DFT results

1. AlNiGe [F-43m], at 8 GPa: HSE06 volume 13.8 Å³/atom
2. B2CTe [I-42d]: GGA-PBEsol volume 11.3 Å³/atom
3. Nb3S5Te [Cm]: HSE06+D3(BJ) volume 19.1 Å³/atom
4. Al5Ir4W [P4/mmm]: OFR2 volume 13.7 Å³/atom
5. SiO2 [P6322]: N12 volume 16.2 Å³/atom [expt.: SiO2 (P3121): volume 12.58 Å³/atom (diffraction)]
6. In4BAs2PSb2 [Cm]: HSE06 volume 26.7 Å³/atom
7. Ga2Cu5Au [I4/mmm]: GGA-PBEsol volume 12.9 Å³/atom
8. PbSrBa2Te2S2 [P2/m]: r²SCAN volume 35.4 Å³/atom
9. In3AlPAs3 [R3m]: GGA-PBEsol volume 26.1 Å³/atom
10. rhombohedral SnCdO3, uniaxially strained by +0.75% along [11-20]: LDA volume 12.8 Å³/atom
11. LuMgNO [P4/mmm], +3% biaxial strain in the (110) plane: PET-OMAD-S (machine-learned potential) volume 12.1 Å³/atom
12. α-Ti: MACE-MPA-0 (machine-learned potential) volume 17.3 Å³/atom [expt.: volume 17.66 Å³/atom (diffraction)]
13. NiAg5 [Cmmm], +1.5% biaxial strain in the (001) plane: EAM (force field) volume 16.4 Å³/atom
14. SrAl3Si [I4mm]: MS-PBEl volume 21.6 Å³/atom
15. LaFe2SiP [I4mm]: vdW-DF2 volume 17.3 Å³/atom
16. TlHg2LiSeS3 [Cm]: PET-MAD-S 1.6 (machine-learned potential) volume 25.8 Å³/atom
17. BiCaSe3 [C2/m]: r2SCAN+SOC volume 31.5 Å³/atom
18. GeC [R-3m]: GGA-PBEsol volume 12.2 Å³/atom
19. TaY3N4 [Cmmm]: GGA-PBEsol volume 12.9 Å³/atom
20. ordered BaGaTa0.5Nb0.5O5 [P-1]: GGA-PBEsol volume 14.3 Å³/atom
21. InBSb2 [P-4m2], +1.6% uniaxial strain along [001]: LDA volume 24.5 Å³/atom
22. Rh2SrP2 [P3221]: HSE12s volume 18.1 Å³/atom
23. Zn6S3Se2Te [R3m]: Stillinger-Weber (force field) volume 22.5 Å³/atom
24. CuMg [Cmcm]: GGA-PBEsol volume 15.7 Å³/atom
25. AuKNaAs [Ama2]: HSE06 volume 26.9 Å³/atom
26. RaLi2GeSe4 [I-42m], ε_biax = +1.6% in the (001) plane: B3PW91 volume 27.5 Å³/atom
27. LaBa3 [P4/mmm]: WC volume 46.7 Å³/atom
28. Sn5S2Se2Te [R3m]: HSE03 volume 27.5 Å³/atom
29. NaKSeS [P3m1]: GGA-PBEsol volume 27.6 Å³/atom
30. Al2ZrSr2BaO9 [P-3m1], ε_biax = +0.5% in the (0001) plane: PET-OMat-S (machine-learned potential) volume 12.7 Å³/atom
31. Zn2InTi3 [P4/mmm]: GGA-PBEsol volume 16.0 Å³/atom
32. Ti4Bi2O11 [C2/m]: CAM-B3LYP volume 12.2 Å³/atom [expt.: volume 12.24 Å³/atom (diffraction)]